Calculations on CsK2Au3Bi2 (R-3m) with HSE06 yield a calculated E$_g$^dir of 1.432 eV.

With PBEsol, we obtain for beta-copper(I) gallium oxide a calculated E$_g$^dir of 0.172 eV. As measured, it has a band gap of 1.47 eV (powder, diffuse reflectance absorption edge).

Calculations on tetragonal silver tetraiodocadmate (No. 121) (biaxial ε$_∥$ = +1.2%, (100) plane) with HISS yield a calculated E$_g$^dir of 3.369 eV, a strain energy E$_s$ of 0.465 meV atom⁻¹ and an average in-plane stress (σ$_{xx}$ + σ$_{yy}$)/2 (tensile > 0) of 0.156 GPa.

Calculations on tetragonal indium gallium aluminum phosphide (In$_2$Ga$_2$AlP$_5$) (No. 119) with HSE06 yield a calculated E$_g$^dir of 2.207 eV and a hole effective mass (harmonic mean over directions) of 0.249 m0.